{"compound": "Ca4PI5", "space_group": "C2/m, no. 12", "method": "DD-RSH-CAM", "computed smallest direct gap [eV]": 3.720}
{"compound": "W2SnS3Se3", "space_group": "Cm, no. 8", "method": "SCAN+rVV10", "computed smallest direct gap [eV]": 0.621}
{"compound": "Na2AcYS4", "space_group": "P2/m, no. 10", "system": "at 4.5 GPa", "method": "M06-SX", "computed smallest direct gap [eV]": 3.482}
{"compound": "In5Ga2P7", "space_group": "R3m, no. 160", "method": "PBE0", "computed smallest direct gap [eV]": 2.083}
{"compound": "zinc-blende BP", "space_group": "F-43m, no. 216", "system": "[110], [001] shear strain component = +1.5%", "method": "HSE06", "computed smallest direct gap [eV]": 4.147, "strain-induced change in total energy [meV per atom]": 1.619, "σ_shear [GPa]": 2.987, "experimental value": "BP (F-43m): smallest direct gap = 4.25 eV (film, photo- and electroreflectance)"}
{"compound": "ordered InAsS0.5Te2.5", "space_group": "R3m, no. 160", "method": "HSE06", "computed smallest direct gap [eV]": 0.943}
{"compound": "SiO2", "space_group": "P21, no. 4", "system": "at 16 GPa", "method": "HISS", "computed smallest direct gap [eV]": 9.165, "experimental value": "SiO2 (P42/mnm) at ambient pressure: optical gap = 8.75 eV (single crystal, 290 K, optical absorption threshold)"}
{"compound": "LaCuO2", "space_group": "P63/mmc", "system": "-0.5% biaxial strain in the (0001) plane", "method": "r2SCAN", "computed smallest direct gap [eV]": 2.836}
{"compound": "ordered Ga0.8Al0.2Sb0.2As0.8", "space_group": "R3m, no. 160", "method": "HSE06", "computed smallest direct gap [eV]": 0.581, "hole effective mass (harmonic mean over directions) [mₑ]": 0.168}
{"compound": "ordered In0.25Ga0.75P0.75As0.25", "space_group": "Amm2, no. 38", "system": "+0.5% [001] uniaxial strain", "method": "HSE06", "computed smallest direct gap [eV]": 1.691, "strain-induced change in total energy [meV per atom]": 0.154, "uniaxial stress (tension positive) [GPa]": 0.444}
{"compound": "BaCaPCl", "space_group": "R3m", "method": "WC", "computed smallest direct gap [eV]": 1.409}
{"compound": "ordered FrTlI1.5Br0.5", "space_group": "Pm, no. 6", "method": "LC-ωPBE", "computed smallest direct gap [eV]": 8.377}